DFT results

crystal & symmetry & system & functional & remark & result & expt. \\
\hline
ordered Ta1.5Nb2.5Pt & Amm2, orthorhombic & - & PET-MAD-S 1.6 (machine-learned potential) & - & Hill-averaged shear modulus G_H 53.60 GPa; VRH-averaged elastic modulus E 144.3 GPa; max. Γ phonon freq. (computed cell) 223.0 cm-1; mixing enthalpy with respect to Fmmm Ta4Pt and Fmmm Nb4Pt -5.032 meV per atom; Poisson's ratio from the Hill-averaged bulk and shear moduli 0.346; polycrystalline longitudinal elastic wave velocity v_l 4.143 km s⁻¹ & - \\
In3AlAs3Sb & R3m, rhombohedral & - & hybrid DFT (HSE06) & - & formation energy -0.32 eV/atom & - \\
tantalum phosphide & I4_1md, tetragonal & - & vdW-DF2 & - & softest optical mode frequency at q = 0 (negative if unstable) 125.1 cm-1 & - \\
SiC2N4 & Pn-3m & at 3 GPa & DFT (r2SCAN) & - & theoretical E_g (direct) 4.888 eV & - \\
NaAcSbH & P-6m2 & +1% uniaxial strain along [0001] & DFT (PBEsol) & - & mean atomic volume 23.0 Å³/atom & - \\
BaCa2Br6 & P-31m, trigonal & - & PET-OMat-S (machine-learned potential) & - & softest optical mode frequency at q = 0 (negative if unstable) 23.80 cm-1 & - \\
LiAgAsCl6 & C2, monoclinic & - & DFT (PBEsol) & - & incompressibility 11 GPa & - \\
Ta4CN & C2/m, monoclinic & - & HISS & - & mean atomic volume 13.4 Å³/atom & - \\
Ba2CrSbO6 & Fm-3m & +1.5% biaxial strain in the (111) plane, other dimensions held & DFT (PBEsol) & without LO-TO splitting & maximum zone-center phonon frequency (no LO-TO splitting) 685 cm-1 & - \\
La4CdNiO4 & Cmmm, orthorhombic & - & DFT (r2SCAN) & - & mean atomic volume 21.8 Å³/atom & - \\
HgI2 & Cmc21 & - & DD-PBE0 & - & theoretical band gap E_g 3.86 eV & band gap 2.39 eV (β) \\
PdPt3Te4 & C2/m, monoclinic & - & DFT (LDA) & - & density of states N(E) averaged over approximately E_F ± 0.4 eV 0.534 states/eV per atom & - \\
BaSnN2 & I-42d, tetragonal & - & PBEsol+D3(BJ)-ATM & - & m_e* 0.29 m0 & - \\
SrAu2GeSn & Imm2, orthorhombic & - & PET-OMat-S (machine-learned potential) & - & Hill-averaged shear modulus G_H 14.18 GPa; VRH-averaged elastic modulus E 39.22 GPa; Poisson's ratio from the Hill-averaged bulk and shear moduli 0.383; polycrystalline longitudinal elastic wave velocity v_l 2.839 km s⁻¹; polycrystalline shear wave velocity 1.235 km s⁻¹; θ_D^el 143.9 K & - \\
L12 LaSn3 & Pm-3m & - & DFT (PBEsol) & - & mean atomic volume 26.5 Å³/atom & volume 27.17 Å³/atom (diffraction) \\
RbNaBe2P2 & P4mm, tetragonal & - & PET-MAD-S 1.6 (machine-learned potential) & - & elastic stiffness c44 3.55 GPa; Poisson's ratio from the Hill-averaged bulk and shear moduli 0.280; polycrystalline longitudinal elastic wave velocity v_l 4.317 km s⁻¹; polycrystalline shear wave velocity 2.385 km s⁻¹; θ_D^el 289.7 K & - \\
GeS2 & P3121 & -0.75% biaxial strain in the (0001) plane & mBJ & - & theoretical band gap E_g 2.81 eV & unstrained GeS2 (amorphous): optical gap 3.07 eV (298 K, Tauc gap) \\
PtCu3 & Cmmm, orthorhombic & constrained to the PtPd3 lattice & OFR2 & - & density of states N(E) averaged over approximately E_F ± 0.2 eV 0.435 states/eV per atom; average band velocity magnitude at E_F 5.966 10⁵ m/s & - \\
TiPdAs & P-62m, hexagonal & - & MS-PBEl & - & density of states N(E) averaged over approximately E_F ± 0.2 eV 0.504 states/eV per atom; electron spin polarization in an energy window around E_F 32.17 %; maximum spin magnetic moment on a single atom 0.557 μ_B & - \\
RbIrS2 & R-3m, rhombohedral & - & hybrid DFT (HSE06) & - & theoretical band gap E_g 0.00 eV & - \\
wurtzite cadmium selenide & P6_3mc, hexagonal & ε_[1-100] = +2%, uniaxial & DFT (PBEsol) & - & mean atomic volume 28.3 Å³/atom & unstrained CdSe (P63mc): volume 28.05 Å³/atom (diffraction) \\
LaZnAl3 & I-4m2, tetragonal & - & hybrid DFT (HSE06) & - & theoretical band gap E_g 0.00 eV & - \\
Ta4C3Si & Pmm2 & - & SevenNet-l3i5 (machine-learned potential) & doubtful: it relaxed to a cell whose proportions differ from the given one's by over 8% & formation energy -0.04 eV/atom & - \\
W2Mo2GeSi7 & P4mm, tetragonal & - & DFT (PBEsol) & - & formation energy -0.47 eV/atom & - \\
Cd3Zn4Se7 & R3m, rhombohedral & - & r²SCAN+rVV10 & - & formation energy -0.76 eV/atom & - \\
RuNiCuAl3 & P4mm, tetragonal & - & r²SCAN+rVV10 & - & density of states N(E) averaged over approximately E_F ± 0.2 eV 0.367 states/eV per atom; Drude ħω_p (rms average over x, y and z) 5.325 eV; intraband plasma frequency ω_p (E ∥ ab) 5.579 eV; intraband plasma energy for polarisation parallel to the c axis 4.777 eV; bulk resistivity × MFP, directional mean 10.99 10⁻¹⁶ Ω m²; in-plane ρλ product 9.923 10⁻¹⁶ Ω m² & - \\
kesterite-type CZTSe & - & ε_[001] = -3%, uniaxial & DFT (r2SCAN) & - & softest optical mode frequency at q = 0 (negative if unstable) 58.93 cm-1; mean phonon thermal conductivity κ_ph at a temperature of 300 K 6.870 W/(m·K); κ_L (⊥ c, 300 K) 6.819 W/(m·K); κ_ph ∥ c at 300 K 6.973 W/(m·K); κ_l,avg (300 K, no isotope scattering) 6.939 W/(m·K) & Cu2ZnSnSe4 (I-4): thermal conductivity 3.75 W/(m K) (at slightly above 300 K, on a pressed powder); unstrained Cu2ZnSnSe4 (I-4): thermal conductivity 3.2 W/(m K) \\
Hf3Te2 & I4/mmm, tetragonal & - & PET-OMAD-S (machine-learned potential) & doubtful: it includes the strain energy of another functional's geometry & formation energy -0.63 eV/atom & - \\
GaAl5SbAs5 & P3m1, trigonal & biaxial ε_∥ = -1.5%, (0001) plane & TPSSh & - & theoretical band gap E_g 0.96 eV & - \\
La3In2Ga & P-3m1, trigonal & ε_[11-20] = -0.75%, uniaxial & DFT (r2SCAN) & without LO-TO splitting & maximum zone-center phonon frequency (no LO-TO splitting) 142 cm-1 & - \\
Ag2SiSeTe2 & Cmc2_1, orthorhombic & - & DFT (r2SCAN) & - & softest optical mode frequency at q = 0 (negative if unstable) 21.62 cm-1; mean phonon thermal conductivity κ_ph at a temperature of 300 K 0.462 W/(m·K); κ_l,avg (300 K, no isotope scattering) 0.467 W/(m·K) & - \\
BaZrO3 & I4/mcm & +3% shear strain between [110] and [001] & DFT (r2SCAN) & - & ε(0) 51.0 & unstrained BaZrO3 (Pm-3m): static permittivity 40 (ceramic, at 7 GHz) \\